MoIr$_{6}$Rh (space group P-6m2, no. 187), B$_{\mathrm{i}}^{0}$, 24-site supercell, all Δμ = 0 relative to the elemental phases by HSE06 (remark: doubtful: it includes the strain energy of another functional's geometry) => formation energy 1.1 eV
K3Ag3Sb2 (space group R-3m) by HSE06 => shear modulus (Hill average) 9.25 GPa, Young's modulus (Hill average) 23.97 GPa, elastic constant C11 34.67 GPa, elastic constant C12 10.20 GPa, elastic constant C13 12.27 GPa, elastic constant C33 37.51 GPa
WMo2ReS8 (space group Cm), sheet, 1 layer by r2SCAN+D3(BJ) => mean distance to the nearest neighbour 2.392 Å, height between the outermost atoms 3.095 Å, lattice constant a 3.229 Å, lattice constant b 11.00 Å
Ti3Te4 (space group C2/m), (110) surface, 7.1 Å film by r2SCAN => electron affinity 4.6 eV
In$_{2}$TeMoO$_{8}$ (space group Cmmm, no. 65), (010) surface plane, 10.4 Å slab by HSE06 => ionization potential 5.8 eV
Ir5CoAl4 (space group P4/mmm), (110) surface, 8.4 Å film by PET-OMat-S (machine-learned potential) => surface energy 1.9 J/m²
Co2NiGa3 (space group P-3m1), (10-10) surface, 10.5 Å film by r2SCAN (remark: doubtful) => surface energy 1.8 J/m²
Ruddlesden-Popper Sr$_{2}$TiO$_{4}$, P$_{\mathrm{O}}$ (next to 2 Ti), sublattice concentration 1/20 by HSE06 => computed widest gap near the Fermi level 1.829 eV, computed gap between filled and empty levels 1.829 eV, net spin moment of the cell 1 μB, largest spin moment on one atom 0.310 μB [lab value: Sr2TiO4 (I4/mmm): optical gap 3.46 eV (from a Tauc plot for an indirect gap, at an unstated temperature, by diffuse reflectance, on a powder)]
BaSrGa$_{4}$O$_{8}$ (space group P-31m, no. 162), Cu$_{\mathrm{i}}^{0}$, 42-site supercell, all Δμ = 0 relative to the elemental phases by HSE06 (remark: doubtful: it includes the strain energy of another functional's geometry) => formation energy 3.9 eV
Ti6PdSn (space group Pm-3), neutral Sn vacancy, 32-atom cell by r2SCAN => mean outward shift of the defect site's first shell of neighbours -0.021 Å, largest shift of a host atom 0.021 Å
InGaAl2P4 (space group P-4m2), neutral In vacancy, 32-atom cell by PBEsol (remark: doubtful: the moment doesn't fit the electron count, so bands are partly filled on this k-mesh) => computed widest gap near the Fermi level 0.809 eV, computed gap between filled and empty levels 0.000 eV
MgLa$_{2}$Pt$_{2}$Al$_{3}$ (space group Cm, no. 8), (010) surface plane, 6.5 Å slab by HSE06 => work function 3.4 eV